Cs$_2$NaBi (space group No. 63); r2SCAN; V/N: 50.8 Å³ per atom
Fe$_3$SI$_4$ (space group No. 1); r2SCAN+U+rVV10; magnetic moment: 0.00 μB/atom
ordered Zr$_{0.25}$Ti$_{0.75}$Mn$_2$(11-20) surface (space group No. 156), NSP calculation; PBEsol; surface formation energy: 3.09 J/m2
HfRu$_5$Cu$_2$ (space group No. 187); r2SCAN (remark: the magnetic order is undecided); magnetic moment: 0.00 μB/atom
MgAuAs (space group No. 62); r2SCAN; formation enthalpy: -0.35 eV per atom
Ti2VMoTe5 (space group I4mm); r2SCAN+rVV10; ρ: 6.96 g cm⁻³; decomposition energy (negative if stable): 335 meV/atom; atomisation energy per atom: 4.06 eV per atom; density of states at the Fermi level: 0.33 per eV per atom
La$_2$MgMoO$_6$ (space group No. 14); r2SCAN; largest atomic magnetic moment: 1.00 μB; μ$_{0M}$: 0.00 T; energetic preference for ferromagnetism over the lowest-lying alternative ordering: -1 meV per magnetic atom
BiSiSe$_3$ (space group No. 148); r2SCAN+rVV10; formation enthalpy: -0.48 eV per atom
Co3Sn3As4 (space group C2/c); PET-MAD, harmonic, on a structure that the potential relaxed and DFT didn't; wavenumber of the lowest-lying q = 0 optical phonon computed with an ML potential (negative for an unstable mode): 34 1/cm; highest zone-centre mode wavenumber from an ML force field neglecting LO/TO splitting: 307 1/cm; lowest vibrational wavenumber among modes that double the unit cell (machine-learned force field, negative when imaginary): 19 1/cm; most negative phonon frequency (MLIP, 0 if no imaginary modes): 0 1/cm; highest phonon wavenumber calculated with a machine-learning force field: 307 1/cm; average phonon frequency from a machine-learning interatomic potential: 174 1/cm
NaMgSb (space group P4/nmm); HSEsol; V/N: 26.9 Å³ per atom; vs experimental value: volume = 27.57 Å³/atom (diffraction)
Lu$_2$Fe$_9$Ga(11-20) surface (space group No. 187); r2SCAN; surface formation energy: 1.95 J/m2
Hf$_2$TeO$_6$ (space group No. 14); r2SCAN+rVV10; formation enthalpy: -2.92 eV per atom
Co$_2$NbMoS$_6$ (space group No. 1); r2SCAN+rVV10 (remark: the magnetic order is undecided); largest atomic magnetic moment: 1.98 μB; μ$_{0M}$: 0.00 T; unsigned degree of spin polarisation at E$_F$: 0.00 %
Be$_4$SiN$_4$ (space group No. 8); diffusion Monte Carlo on cohesion (with LDA's fixed nodes, against r2SCAN); change in cohesive energy on going from DFT to diffusion QMC: -0.15 eV per atom
TbMo2Fe10 (space group Immm); r2SCAN; formation enthalpy: 0.06 eV per atom
Ba$_2$NiC$_2$ (space group No. 164); r2SCAN; largest atomic magnetic moment: 0.15 μB; μ$_{0M}$: 0.12 T; unsigned degree of spin polarisation at E$_F$: 15 %
LiAg3Hg2Ge2Te8 (space group P-4); r2SCAN+rVV10; compression modulus: 41 GPa
SrNi$_4$Si (space group No. 136); r2SCAN; calculated energy gap: 0.00 eV
CsZr$_3$F$_{13}$ (space group No. 186); HSE06; calculated energy gap: 7.97 eV
TiWC$_2$(10-14) surface (space group No. 166); r2SCAN; workfunction: 3.78 eV
dialuminum triselenide (space group No. 160); r2SCAN+rVV10; formation enthalpy: -0.97 eV per atom; vs experimental value: Al2Se3 (phase not stated): formation enthalpy = -135 kcal/mol (298 K)
YGa$_4$N$_5$ (space group No. 29); r2SCAN; magnetic moment: 0.00 μB/atom
MoTe (space group No. 12); r2SCAN; formation enthalpy: -0.28 eV per atom
Bi$_2$GeTe$_4$ (space group No. 166); r2SCAN+rVV10; compression modulus: 32 GPa